Compound & Space group & System & Functional & Remark & Result & lab value \\
\hline
InBiS2 & P-6m2, no. 187 & under 3 GPa & GGA-PBE & - & Fermi-surface average of v_F 3.911 10⁵ m/s & - \\
NbMo2S3Se3 & P3m1 & +2.25% biaxial strain in the (0001) plane, other dimensions held & GFN1-xTB (tight binding) & doubtful: it relaxed to a cell whose proportions differ from the given one's by over 8% & theoretical energy band gap 0.00 eV & - \\
titanium(IV) oxide(B) & - & - & LDA & - & theoretical energy band gap 2.80 eV & band gap 3.0 eV (TiO2 (B), n-type) \\
cubic diamond (carbon) & - & biaxial ε_∥ = -1%, (001) plane & PBE+D3 & - & V/N 5.6 Å³/atom & unstrained C (Fd-3m): volume 5.67 Å³/atom (323 K, diffraction) \\
bayerite H3AlO3 & P21/c & -1% biaxial strain in the (100) plane & MACE-MPA-0+D3(BJ) (machine-learned potential) & - & elastic strain energy 1.128 meV per atom; half-trace of the in-plane stress tensor (compression negative) -2.527 GPa & - \\
Ca4HfN4 & P-1 & +2% biaxial strain in the (100) plane, other dimensions held & GGA-PBEsol & - & direction-averaged hole mass m_h (harmonic mean) 2.286 m0; elastic strain energy 8.512 meV per atom; half-trace of the in-plane stress tensor (compression negative) 4.129 GPa & - \\
ZrNbN2 & P4/mmm, no. 123 & biaxial ε_∥ = +1%, (001) plane & GGA-PBEsol & - & DOS within ~0.2 eV of E_F 0.445 states/eV per atom; elastic strain energy 4.379 meV per atom; half-trace of the in-plane stress tensor (compression negative) 6.386 GPa & - \\
anhydrite (CaSO4) & Cmcm & -0.8% uniaxial strain along [100] & MACE-MPA-0 (machine-learned potential) & - & V/N 13.1 Å³/atom & unstrained CaSO4 (Cmcm): volume 12.63 Å³/atom (diffraction) \\
LaGa6 & Pm-3m, no. 221 & - & LDA & - & enthalpy of formation 0.31 eV per atom & - \\
NaBS2 (sodium metathioborate) & P21/c, no. 14 & biaxial ε_∥ = +2.25%, (001) plane & GGA-PBEsol & - & V/N 25.3 Å³/atom & unstrained NaBS2 (R-3c): volume 20.65 Å³/atom (diffraction) \\
Ta4CN & P312, no. 149 & - & GGA-PBE & doubtful: it includes the strain energy of another functional's geometry & enthalpy of formation -0.84 eV per atom & - \\
stannite-type CuZn2InSe4 & - & - & LDA & - & enthalpy of formation -0.55 eV per atom & - \\
CoPd & R-3m, no. 166 & - & GGA-PBE & - & DOS within ~0.2 eV of E_F 1.067 states/eV per atom; Fermi-surface average of v_F 3.206 10⁵ m/s; spin polarization near E_F -63.75 %; largest on-site spin moment 1.855 Bohr magnetons; unscreened plasma energy averaged over polarisation directions 6.133 eV; ab-plane unscreened plasma frequency 6.577 eV & CoPd (alloy, Fm-3m): ordered moment 2 μB (for Co, neutron diffuse scattering) \\
Li2TaNbO6 & P4mm, no. 99 & - & GGA-PBE & - & elastic stiffness c33 131.2 GPa; elastic stiffness c44 38.45 GPa & - \\
CuAu-ordered Ga0.5Al0.5N & P-4m2, no. 115 & biaxial ε_∥ = +1.5%, (110) plane & GGA-PBEsol & - & wavenumber of the lowest-lying optical phonon at the Brillouin zone centre (negative if imaginary) 247.9 cm⁻¹; mean high-frequency relative permittivity 5.236; long-wavelength index of refraction (isotropic average) 2.288 & Ga0.5Al0.5N (alloy, P63mc): electronic permittivity 4.4 (film, in the basal plane, infrared ellipsometry) \\
RbLaSn2O6 & P4/mmm, no. 123 & - & GGA-PBE & - & wavenumber of the lowest-lying optical phonon at the Brillouin zone centre (negative if imaginary) -36.84 cm⁻¹ & - \\
Ni6MoSi6 & P6/mmm & +2.4% biaxial strain in the (0001) plane & GFN1-xTB (tight binding) & - & V/N 14.1 Å³/atom & - \\
wurtzite carborundum & - & biaxial ε_∥ = -1%, (0001) plane & r²SCAN & - & elastic strain energy 4.642 meV per atom; half-trace of the in-plane stress tensor (compression negative) -6.558 GPa & - \\
cubic SrF2 & Fm-3m & +1.2% biaxial strain in the (110) plane & GW (G0W0 from PBE) & - & theoretical energy band gap 10.14 eV & - \\
Hg2AsCl & P3m1, no. 156 & - & PBE+D3(BJ) & - & enthalpy of formation -0.14 eV per atom & - \\
Ga5AlAs6 & Cm, no. 8 & (001) plane strained biaxially by +1.5%, remaining dimensions unchanged & MACE-MPA-0+D3(BJ) (machine-learned potential) & - & elastic strain energy 5.723 meV per atom; half-trace of the in-plane stress tensor (compression negative) 2.569 GPa & - \\
Co & Im-3m & - & GGA-PBE & - & DOS within ~0.2 eV of E_F 1.476 states/eV per atom; Fermi-surface average of v_F 3.271 10⁵ m/s; spin polarization near E_F -79.83 %; largest on-site spin moment 1.812 Bohr magnetons & Co (Im-3m): ordered moment 1.7 μB (film, for Co) \\
AsI3 (arsenous iodide) & R-3, no. 148 & under 0.5 GPa & rev-vdW-DF2 & - & V/N 35.7 Å³/atom & AsI3 (R-3) at ambient pressure: volume 40.19 Å³/atom (diffraction) \\
monoclinic zinc tungsten oxide & - & -1.5% axial strain in the [100] direction & GGA-PBEsol & - & V/N 10.9 Å³/atom & unstrained ZnWO4 (P2/c): volume 11.07 Å³/atom (293 K, diffraction) \\